DFT results

formula & space group & case & theory & remark & result & observed \\
\hline
λ-Ta2O5 & Pbam & - & HSE06 & - & calculated least direct gap 3.75 eV & Ta2O5 (Amm2): band gap = 4.0 eV (powder, diffuse reflectance) \\
NaGaSe2 & Pna21 & (011) surface & r2SCAN+rVV10 & - & surface energy 0.49 J/m2 & - \\
MgY$_{2}$SiO$_{6}$ & #14 & Na$_{i}$ defect & r2SCAN, against HSE06's band edges & - & defect's donor level, below the conduction-band bottom 1.60 eV; defect's deepest level, from the nearer band edge 1.60 eV & - \\
LuHfTaN4 & P21/c & - & r²SCAN & - & energy of formation -1.73 eV/atom & - \\
Nb$_{4}$Zr$_{4}$Ba$_{4}$Rb$_{3}$CsO$_{24}$ & #215 & - & r²SCAN & - & net moment 0.00 μB/atom & - \\
Ga$_{8}$B$_{7}$N$_{7}$Cl$_{24}$ & #1 & - & r²SCAN & - & volume 23.6 Å³/atom & - \\
Li2Ag8Pb5Mg5S20 & C2 & (110) surface & r2SCAN+rVV10 & may be polar & surface energy 0.54 J/m2 & - \\
Ni4Co4Ga3O16 & P-4m2 & - & r²SCAN & - & largest atomic moment 1.18 μB; magnetisation 0.00 T; size of the spin polarisation at Fermi level 0.00 %; lead of parallel spins over the best other order -5 meV per magnetic atom & - \\
GeSb$_{4}$Se$_{7}$ & #12 & - & vdW-DF-cx & - & density 5.83 g/cm³; energy above competing phases 31 meV/atom & - \\
Zr$_{2}$Si$_{2}$Te$_{3}$Se$_{4}$ & #2 & - & HSE06 & - & calculated least direct gap 0.66 eV; calculated band gap with spin-orbit coupling 0.57 eV & - \\
Heusler MnCo$_{2}$Sb & #225 & - & the study of a magnetic slab (r2SCAN) & - & rise of the most magnetic element's moment at the face 0.18 μB & - \\
Re$_{2}$Nb$_{3}$TiB$_{4}$(111) & #63 & - & r²SCAN & - & surface energy 3.22 J/m2 & - \\
Lu$_{10}$Li$_{10}$O$_{19}$ & #44 & - & r²SCAN & - & net moment 0.00 μB/atom & - \\
MnAc$_{3}$Si$_{5}$ & #43 & - & r²SCAN & - & density 6.73 g/cm³; energy above competing phases 28 meV/atom; cohesive energy 4.71 eV/atom; states at Fermi level 0.40 per eV per atom & - \\
tetragonal Mg$_2$NiMnO$_4$ (magnesium nickel manganese oxide) & P4/mmm & - & r2SCAN+U & - & density 4.84 g/cm³; energy above competing phases 39 meV/atom & - \\
CaGeN$_{2}$ & #122 & - & GGA-PBEsol & - & density 4.49 g/cm³; energy above competing phases -134 meV/atom & - \\
Re$_{2}$Mo$_{3}$W$_{3}$Si$_{16}$ & #47 & - & r²SCAN & - & shear modulus 183 GPa; Young's modulus 433 GPa & - \\
PbCu7W8O32 & C2 & - & r2SCAN+U & - & shear modulus 36 GPa; Young's modulus 100 GPa & - \\
Cu$_{2}$Sb & #129 & - & r²SCAN & - & volume 16.1 Å³/atom & volume = 16.28 Å³/atom (diffraction) \\
AgInC$_{2}$O$_{6}$ & #148 & - & r2SCAN+rVV10 & - & energy of formation -1.42 eV/atom & - \\
La2Cu9Ti8Ru4O36 & Immm & - & r²SCAN & - & volume 10.4 Å³/atom & - \\
Li2LaAlTe4 & I-42m & (110) surface & r2SCAN+rVV10 & - & surface energy 0.42 J/m2 & - \\
Al$_{2}$Ac & #141 & - & r²SCAN & - & energy of formation -0.45 eV/atom & - \\
PtPd$_{2}$Zr(110) & #63 & - & r²SCAN & - & surface energy 1.96 J/m2 & - \\
CdI2-type SnSe$_{2}$(0001) & - & - & r2SCAN+rVV10 & - & surface energy 0.14 J/m2 & - \\
Cu$_{2}$Y(10$\bar{1}$2) & #191 & - & r²SCAN & - & surface energy 1.35 J/m2 & - \\
Mg$_{3}$CuYS$_{5}$ & #156 & - & r²SCAN & - & energy of formation -1.58 eV/atom & - \\
GaSi$_{3}$C$_{3}$N & #160 & - & G0W0 with spin-orbit coupling & - & calculated band gap 2.93 eV & - \\
TeO3 & R-3c & Sb on Te's site & r2SCAN, against HSE06's band edges & - & dopant acceptor level above the valence-band top 1.01 eV; defect's deepest level, from the nearer band edge 1.01 eV & - \\
SnZnCs$_{2}$Se$_{4}$ & #15 & - & r2SCAN+rVV10 & - & energy of formation -1.05 eV/atom & - \\
CuNiSr & #164 & - & r2SCAN+rVV10 & - & volume 22.8 Å³/atom & - \\
Ga$_{2}$LiCsTe$_{2}$Se$_{2}$ & #3 & - & r2SCAN+rVV10 & - & volume 33.0 Å³/atom & - \\